cubic SrTiO3 in Pm-3m, +1% biaxial strain in the (001) plane by PET-OMat-S (machine-learned potential) → mean atomic volume 12.4 Å3/atom; vs expt.: unstrained SrTiO3 (Pm-3m): volume 11.91 Å³/atom (diffraction)
ErRh3C in #221 by LDA+U → maximum local spin moment 2.973 Bohr magnetons
K2Fe3ZrF12 in R-3m by PBE+U → maximum local spin moment 3.780 Bohr magnetons
C49 zirconium disilicide, (001)-plane biaxial strain: -0.5% by DFT-PBEsol → mean atomic volume 16.2 Å3/atom; vs expt.: unstrained ZrSi2 (Cmcm): volume 16.71 Å³/atom (diffraction)